First-principles data

DFT (PBEsol) run on BaLuAgSe3 in Cmcm finished: volume = 25.3 Å³ per atom
WC run on Ti3Mg2 in R-3m, biaxial ε_∥ = -2.4%, (0001) plane finished: theoretical band gap = 0.00 eV
r2SCAN meta-GGA run on LaPt2Al in R-3m finished: resistivity from phonons at 300 K (in the basal plane) = 15.76 μΩ cm, resistivity from phonons at 300 K (along c) = 32.08 μΩ cm, electron-phonon coupling constant λ = 0.481, electrons' mean free path at 300 K = 7.178 nm
r²SCAN+SOC run on Cs2HgI in Cmcm, fixed Cs2HgBr cell finished: density of states within about 0.2 eV of the Fermi level = 0.451 states/eV per atom
r2SCAN meta-GGA run on MgAg2SiSe4 in I-42m, uniaxial [001] strain of -3% finished: lowest optical phonon at the zone centre (negative if imaginary) = 37.00 cm⁻¹
DFT-LDA run on RbIF2 in P6_3/mmc (remark: without LO-TO splitting) finished: top optical phonon = 483 cm⁻¹
DFT (PBEsol) run on CdAg in R-3m finished: density of states within about 0.2 eV of the Fermi level = 0.281 states/eV per atom, Drude plasma energy (mean over directions) = 8.855 eV, Drude plasma energy (in the basal plane) = 8.818 eV, Drude plasma energy (along c) = 8.928 eV, resistivity times mean free path, ρλ (mean over directions) = 9.091 10⁻¹⁶ Ω m², resistivity times mean free path, ρλ (in the basal plane) = 9.011 10⁻¹⁶ Ω m²
vdW-DF2 run on ZrSn5O3 in P31m finished: theoretical band gap = 0.00 eV
DFT-LDA run on MgPtIn in F-43m (remark: without LO-TO splitting) finished: top optical phonon = 239 cm⁻¹
PBEsol on HSE06 bands + SOC run on YGaN2 in P-4m2 finished: electron mobility at 300 K (along c) = 649.9 cm²/(V s), hole mobility at 300 K (mean over directions) = 43.53 cm²/(V s), hole mobility at 300 K (in the basal plane) = 32.26 cm²/(V s), hole mobility at 300 K (along c) = 66.06 cm²/(V s), hole mobility at 300 K (along the stress) = 32.26 cm²/(V s), hole mobility at 300 K (across the stress, on average) = 49.16 cm²/(V s)
HSE06 hybrid DFT run on MnP-type nickel monosilicide in Pnma, biaxial ε_∥ = +2%, (100) plane finished: theoretical band gap = 0.00 eV [expt.: unstrained NiSi (Pnma): band gap = 0 eV (a metal, no gap)]
PBEsol+SOC run on Cu2SnSiO6 in Pmm2, +2.25% shear strain between [100] and [010] (remark: not the ground state) finished: net moment = 0.20 μB per atom